Calculated properties

We ran PET-MAD-S 1.6 (machine-learned potential) on TaNbP4 (tantalum niobium phosphide) [Cm] and found that its bulk modulus B is 139 GPa.
Measurements on NiSi2 (Fm-3m) find a work function of 5.03 eV. We ran PBE on the (111) surface of NiSi2 [Fm-3m] (9.4 Å film) and found that its workfunction is 4.52 eV.
When a (001)-oriented surface of NiFe intermetallic [Pmma] (d_slab = 17.2 Å) is calculated with r²SCAN, the electronic density of states near the Fermi level (within about 0.2 eV) is 0.570 states/eV per atom, the spin polarization ratio near the Fermi energy is -52.80 % and the maximum spin magnetic moment on a single atom is 3.150 Bohr magnetons.
Experimentally, PbTe (Fm-3m) has a volume of 33.90 Å³/atom (diffraction). When rock-salt PbTe [Fm-3m] is calculated with r²SCAN, the volume is 34.9 Å^3/atom.
We ran PBE on NaSr3BiO6 (sodium strontium bismuth oxide) [R-3c] and found that its a is 10.07 Å, its cell length c is 11.88 Å, its mass density is 5.642 g/cm^3, its average distance from each atom to its closest neighbor is 2.268 Å and its average bond length from Bi to its 6 closest atoms is 2.137 Å.
When the (110) surface of Al2MnCu [P4/mmm] (4.0 Å film) is calculated with LDA, the magnetic moment is 0.83 Bohr magnetons per atom.
We ran r2SCAN+D3(BJ)-ATM on the (100) surface of ThGe2 [Cmmm] (4.0 Å film) and found that its electronic density of states near the Fermi level (within about 0.2 eV) is 0.947 states/eV per atom.
Experiment gives ZrN (Fm-3m) a work function of 3.9 eV. We ran PBEsol on a (110)-oriented rock salt ZrN surface (d_slab = 8.0 Å) and found that its workfunction is 2.97 eV.
When a 2D sheet of GaS (gallium sulfide) [R-3m] (2-layer) is calculated with PBE+D3(BJ), the energy of cleavage is 0.30 J/m2.
We ran r2SCAN+SOC on Th8Cd3Cu intermetallic [P422] and found that its calculated energy band gap is 0.00 eV.
We ran LDA on a (100)-oriented Y4SeSTe4 surface [Imm2] (d_slab = 6.7 Å) and found that its average distance from each atom to its closest neighbor is 2.775 Å, its separation of the film's two opposite outermost atomic planes is 4.657 Å and its min. internuclear distance is 2.439 Å.
When Cl_C in HfTaC2 (hafnium tantalum carbide) [R-3m] (25% Cl-doped) is calculated with PW91, the electronic density of states near the Fermi level (within about 0.4 eV) is 0.451 states/eV per atom.
When neutral O_i in A7 Sb (32-atom supercell, referenced to the pure elements) is calculated with PBE+D4 (remark: doubtful: it includes the strain energy of another functional's geometry), the formation enthalpy is -0.80 eV.
When Mn_Zn in CdZnSSe [Pmm2] (1-in-8 doping, with +0.75% equibiaxial strain parallel to (100), a {100} plane of the underlying tetragonal lattice) is calculated with PBEsol, the a is 3.980 Å, the cell parameter along the b axis is 4.085 Å, the cell length c is 5.830 Å, the average of the 4 shortest interatomic distances from the doping site is 2.441 Å and the volume change per atom is 0.297 %.
We ran HSE06@PBE on Cd4Te3Se [P-43m] and found that its calculated energy band gap is 1.33 eV.
We ran LDA on a (010)-oriented GeSi5 surface [Imm2] (H-passivated thin film, t = 17.4 Å) and found that its electron affinity (EA) is 3.93 eV.
Experiment gives GaSb (F-43m) an ionisation energy of 4.8 eV (photoemission threshold). When a (10-10)-oriented wurtzite GaSb surface (d_slab = 14.9 Å) is calculated with LDA, the E_vac − E_VBM is 4.53 eV.
We ran HSE06 on 1T-VTe2 [P-3m1] and found that its calculated energy band gap is 0.00 eV.
Experimentally, WS2 (2H monolayer, P63/mmc) has an optical gap of 2.02 eV (monolayer, film, 80 K, photoluminescence). We ran rev-vdW-DF2 on a 2D sheet of tungstenite (WS2) [P63/mmc] (2-layer) and found that its calculated energy band gap is 1.42 eV.
When the (110) surface of C [Fd-3m] (13.8 Å film, hydrogen-capped) is calculated with r²SCAN, the electron affinity (EA) is 0.59 eV.
We ran PBEsol on the (11-20) surface of Al2PSb [R3m] (10.3 Å film) and found that its electron affinity (EA) is 4.64 eV.
When Sb2SSeTe [R3m] is calculated with PBE+D3(BJ), the formation energy is -0.24 eV atom⁻¹.
We ran PBEsol on Pt8Ge3Si5 [Cm] and found that its formation energy is -0.64 eV atom⁻¹.
We ran HSE06@PBE on a (101)-oriented Hf2N2O surface [I4/mmm] (d_slab = 7.4 Å) and found that its calculated energy band gap is 3.85 eV.